DFT (PBEsol) run on Ta₂Nb₅N₇ in #12 finished: formation enthalpy = -1.20 eV atom⁻¹
DFT-LDA run on ZrSiC₂ in #156, +2% biaxial strain in the (0001) plane, other dimensions held finished: theoretical smallest valence-to-conduction band gap at the same k-point = 0.774 eV
AM05 run on Mn₅Co₃N₂ in #25, +1.2% shear strain between [010] and [100] (remark: doubtful) finished: net magnetization = 0.75 Bohr magnetons per atom
PET-OMat-S (machine-learned potential) run on Hf₅NbN₆ in #12 finished: Hill-averaged shear modulus GH = 127.2 GPa, Hill-averaged Young's modulus = 328.0 GPa, VRH Poisson's ratio = 0.290, aggregate compressional wave velocity VP = 5.798 km/s, transverse sound velocity vt of the polycrystalline aggregate = 3.154 km/s, elastic Debye temperature θD = 463.1 K
MACE-MPA-0 (machine-learned potential) run on Al₃As₂Sb in #44 finished: Hill-averaged shear modulus GH = 30.44 GPa, Hill-averaged Young's modulus = 79.46 GPa
LDA (VWN) run on Pt₃Fe in #123, +2.4% biaxial strain in the (001) plane finished: near-Fermi-level density of states (DOS, window half-width ≈ 0.4 eV) = 1.014 states/eV per atom, largest local spin magnetic moment μ_spin = 3.276 μB [observed: unstrained Pt3Fe (Pm-3m): ordered moment 3.3 μB (for Fe, neutron diffraction)]
PET-MAD-S 1.6 (machine-learned potential) run on GaAlN2 in P3m1, -1% uniaxial strain along [1-100] finished: E(ε) − E(0) = 1.149 meV per atom, uniaxial stress σ (positive in tension) = -3.246 GPa
DFT (PBEsol) run on ordered ZnSe₀.₅Te₀.₅ in #156, +1.5% shear strain between [1-100] and [0001] finished: ⟨dNN⟩ = 2.490 Å, minimum first-shell coordination distance d_min of Zn = 2.443 Å, d_max from Zn to its first coordination shell = 2.631 Å